Calculated properties

formula	symmetry	case	theory	remark	result	experiment
Hf2TaZr	Fm-3m	-	PBEsol	without LO-TO splitting	ω_max(Γ) 152 cm^-1	-
HgPb2SSe2	P3m1	-	HSE06	-	calculated band gap Eg 1.20 eV	-
vacancy-ordered double perovskite SnRb2Cl6	-	-	r2SCAN+SOC	-	volume per atom 29.3 Å³ per atom	volume 28.94 Å³/atom (diffraction)
NiCoHfSi2	I-4m2	-	rVV10	-	formation energy from the elements -0.64 eV/atom	-
AlGaSnI6	R3	-	SCAN+rVV10	doubtful	electron effective mass m* 1.02 m_e	-
Al2ScRhS6	R-3	-	vdW-DF2	-	hole conductivity effective mass (directional harmonic mean) 1.935 m_e; Voigt–Reuss–Hill shear modulus 40.20 GPa; VRH-averaged elastic modulus E 100.9 GPa; stiffness matrix element C11 133.5 GPa; stiffness matrix element C12 43.65 GPa; stiffness matrix element C13 40.62 GPa	-
MgZnAl	I4mm	-	HSE12s	-	calculated band gap Eg 0.00 eV	-
Na2FrAsO4	I-42m	-	PET-MAD-S 1.6 (machine-learned potential)	without LO-TO splitting	ω_max(Γ) 772 cm^-1	-
Hf2AlSiGe	Imm2	-	PBEsol	-	formation energy from the elements -0.63 eV/atom	-
Sr2ZnPBi	P21/m	-	r2SCAN	without LO-TO splitting	ω_max(Γ) 365 cm^-1	-
K2AsF5	I4mm	-	PBEsol	doubtful	hole conductivity effective mass (directional harmonic mean) 5.547 m_e	-
AlInN2	P3m1	at p = 2.5 GPa	r2SCAN	-	volume per atom 12.7 Å³ per atom	-
VW	Pm-3m	-	r2SCAN	without LO-TO splitting	ω_max(Γ) 285 cm^-1	-
BiPTe	C2/m	at p = 1 GPa	r2SCAN+D3(BJ)	-	average DOS within approximately ±0.2 eV of the Fermi level 0.482 states/eV per atom	-
ZnLaSi3	I-4m2	-	MACE-MPA-0 (machine-learned potential)	-	stiffness matrix element C44 24.17 GPa; isotropic Poisson ratio (VRH) 0.379; longitudinal sound velocity vl (polycrystalline) 4.525 km/s; speed of sound (shear waves, polycrystal) 1.999 km/s; θD from elastic constants 251.3 K	-
AgIrCa2C	P4/mmm	-	SCAN	-	average DOS within approximately ±0.2 eV of the Fermi level 0.336 states/eV per atom	-
Ga2CdSiO6	R3	-	MACE-MPA-0 (machine-learned potential)	-	stiffness matrix element C44 47.44 GPa; maximum phonon frequency at Γ (simulation cell) 720.5 cm^-1; isotropic Poisson ratio (VRH) 0.335; longitudinal sound velocity vl (polycrystalline) 6.628 km/s; speed of sound (shear waves, polycrystal) 3.302 km/s; θD from elastic constants 507.1 K	-
Pt2Zr3	P-3m1	-	PBEsol	-	formation energy from the elements -0.67 eV/atom	-
Ga2SSe2	Imm2	(001) biaxial strain, ε = +1%	PBEsol	-	energy difference ΔE with respect to the unstrained lattice 0.900 meV per atom; mean in-plane stress (negative in compression) 0.734 GPa	-
ZnAgAu2	P4/mmm	-	WC	-	average DOS within approximately ±0.2 eV of the Fermi level 0.268 states/eV per atom; mean Fermi velocity ⟨vF⟩ 11.43 10⁵ m/s	-
Cu2BaSiSe2Te2	C2	-	rev-vdW-DF2	doubtful: it includes the strain energy of another functional's geometry	formation energy from the elements -0.57 eV/atom	-
ZnCdTe2	P-4m2	-	GW (G0W0 from HSE06)	-	calculated band gap Eg 2.04 eV	-
Sc2MgGeO6	R3	-	PBEsol	-	stiffness matrix element C33 234.2 GPa; stiffness matrix element C44 84.18 GPa; isotropic Poisson ratio (VRH) 0.284; longitudinal sound velocity vl (polycrystalline) 7.927 km/s; speed of sound (shear waves, polycrystal) 4.355 km/s; θD from elastic constants 658.5 K	-
Ba2MgCd3Sb4	C222	-	LDA	-	average DOS within approximately ±0.4 eV of the Fermi level 0.121 states/eV per atom	-
Zn2PbTe3	Imm2	-	PBEsol	-	volume per atom 33.0 Å³ per atom	-
Sn3Ni2Cu4Sb3	R32	(11-20) biaxial strain, ε = +3%	HISS	-	calculated band gap Eg 0.00 eV	-
In2Ga3S2	R-3m	-	PET-OMAD-S (machine-learned potential)	-	stiffness matrix element C44 18.22 GPa; isotropic Poisson ratio (VRH) 0.416	-
Ba2Ra4As3I3	P-1	-	HSE06	-	formation energy from the elements -1.62 eV/atom	-
In2ZnTe2Se2	C2	-	B1WC	-	calculated smallest valence-to-conduction band gap at the same k-point 1.463 eV	-
Al2Ca6O	C2/m	-	LDA	-	average DOS within approximately ±0.2 eV of the Fermi level 0.857 states/eV per atom	-
AlZnAgTi	Pmmm	-	HSE06	doubtful: it relaxed to a cell whose proportions differ from the given one's by over 8%	formation energy from the elements -0.16 eV/atom	-
CsY2TlSe4	P-6m2	+1% uniaxial strain along [0001]	TPSS	-	energy difference ΔE with respect to the unstrained lattice 0.540 meV per atom; σ_uniaxial (tensile > 0) 0.600 GPa	-